Computed values

β-gallium selenide (P63/mmc), started as P63/mmc by PBE+D3(BJ) → theoretical minimum direct band gap 0.862 eV [experimental value: smallest direct gap 1.97 eV (powder, diffuse reflectance)]
Ag2CuBr3 (P-3m1) by AM05 (remark: doubtful: the gap is so narrow that the bands may be crossed or inverted) → theoretical minimum direct band gap 0.171 eV
HfZrO4 (Pc), +2.25% biaxial strain in the (010) plane by HSE06@PBE → theoretical minimum direct band gap 5.896 eV
cubic lead zirconate, started as Pmmm by DFT-PBEsol → theoretical minimum direct band gap 2.293 eV
rock-salt strontium oxide (Fm-3m) by DFT-PBEsol → theoretical minimum direct band gap 3.274 eV [experimental value: smallest direct gap 5.79 eV (NaCl type, single crystal, 2 K, direct gap at X point)]
GaAl3O6 (R3), +0.8% biaxial strain in the (0001) plane by HSE06@PBE → theoretical minimum direct band gap 6.132 eV [experimental value: GaAl3O6 (alloy, R-3c): band gap 7.88 eV (film, XPS energy-loss onset)]
HfTiSe4 (I41/amd) by DFT-HSE06 → theoretical minimum direct band gap 1.630 eV
lead titanate (R3m) by HSEsol → theoretical minimum direct band gap 3.417 eV
cadmium chloride (P-4m2) by GW (G0W0@LDA) → theoretical minimum direct band gap 5.182 eV [experimental value: CdCl2 (R-3m): band gap 6.4 eV (single crystal, near-normal-incidence reflectance)]
Mg3ZnO4 (Cmmm) by PBE0 → theoretical minimum direct band gap 6.008 eV
InSc4N5 (R-3m) by DFT-r2SCAN → theoretical minimum direct band gap 1.790 eV
titanium diselenide (P-3m1), on the lattice of HfSe2 by DFT-r2SCAN (remark: doubtful: the gap is so narrow that the bands may be crossed or inverted) → theoretical minimum direct band gap 0.248 eV [experimental value: TiSe2 (P-3c1): band gap 0.09 eV (film, 3 layers, 10 K, ARPES)]